DFT results

| Crystal | Symmetry | Case | Method | Remark | top zone-centre optical mode [cm⁻¹] | experimental value |
|---|---|---|---|---|---|---|
| orthorhombic BaCaIr2Ge6 | Amm2 | under an applied pressure of 12 GPa | MACE-MPA-0 (machine-learned potential) | without LO-TO splitting | 282 | - |
| D03 Cu3Al | - | uniaxial strain ∥ [111]: -0.75% | HSE06 hybrid DFT | without LO-TO splitting | 290 | - |
| tetragonal Cs2HgF5 | P4/mmm | - | HSE06 hybrid DFT | without LO-TO splitting | 444 | - |
| orthorhombic CsMgAgS2 | Cmme | -1.5% isotropic strain within the (010) plane | DFT (PBEsol) | without LO-TO splitting | 390 | - |
| Li2InRhO4 | P2/m | - | HSE06 hybrid DFT | without LO-TO splitting | 548 | - |
| hexagonal HfCuP | P-6m2 | - | MACE-MPA-0 (machine-learned potential) | without LO-TO splitting | 402 | - |
| trigonal BaSrAg2P2 | P-3m1 | - | r2SCAN meta-GGA | without LO-TO splitting | 227 | - |
| monoclinic Sr2Lu2Cu2Se3S3 | Cm | uniaxial strain ∥ [010]: +1.5% | DFT (PBEsol) | without LO-TO splitting | 287 | - |
| trigonal SnSiGe2 | P3m1 | +4.5% axial strain along [1-100] at fixed cross-section | r2SCAN meta-GGA | without LO-TO splitting | 375 | - |
| trigonal MgZn3Se2Te2 | P3m1 | under an applied pressure of 6 GPa | HSE06 hybrid DFT | without LO-TO splitting | 349 | - |
| orthorhombic Na4Cu2PSb | Amm2 | - | DFT (PBEsol) | without LO-TO splitting | 361 | - |
| tetragonal nickel oxide (NiO) | P42/mmc | - | HSE06 hybrid DFT | without LO-TO splitting | 764 | NiO (R-3m): highest zone-centre phonon 398.6 cm⁻¹ (295 K, infrared reflectivity) |